r2SCAN meta-GGA run on C1 La2 Ru1 Zn1 [P4/mmm, tetragonal] finished: permittivity at 633 nm (ε1) = -5.3, permittivity at 633 nm (ε2) = 17
HSE06 hybrid DFT run on HfGeS3 [Pnma] finished: calculated band gap = 1.7 eV
r2SCAN meta-GGA run on Al1 In2 Pt9 [P4/mmm, tetragonal] finished: mean Bader basin volume (Pt) = 17.5 Å³, mean Bader basin volume (In) = 12.8 Å³, mean Bader basin volume (Al) = 5.1 Å³
r2SCAN+U run on orthorhombic dysprosium manganite finished: bulk modulus = 177 GPa; vs experiment: bulk modulus = 170 GPa (orthorhombic perovskite, 300 K, synchrotron powder XRD in diamond anvil cell)
r2SCAN+rVV10 shifted to the HSE06 gap run on K1 Mn1 Rb1 S3 [P-1, triclinic] finished: calculated onset above band gap = 0.11 eV, onset of direct absorption at 10 per μm = 1.79 eV, direct absorption at 589 nm = 1.9 per μm, efficiency of an ideal solar cell 0.5 μm thick by direct absorption = 27.6 %
r2SCAN+rVV10 run on C8H17N3O5 [P21, monoclinic] finished: mean Bader basin volume (C) = 7.2 Å³, mean Bader basin volume (H) = 4.8 Å³, mean Bader basin volume (O) = 17.7 Å³, mean Bader basin volume (N) = 13.4 Å³
r2SCAN meta-GGA run on C1 Co2 Mn1 Zn1 [P4/mmm, tetragonal] finished: quadrupole coupling size (Co) = 81.1 MHz, highest NQR line (Co) = 17.2 MHz, field gradient Vzz (Zn) = 0.48 ×10²¹ V/m², field gradient's asymmetry (Zn) = 0.00, quadrupole coupling size (Zn) = 1.40 MHz, highest NQR line (Zn) = 0.420 MHz
r2SCAN meta-GGA run on Ir1 Mn1 Ru1 Ta1 [F-43m, cubic] finished: volume = 15 Å³/atom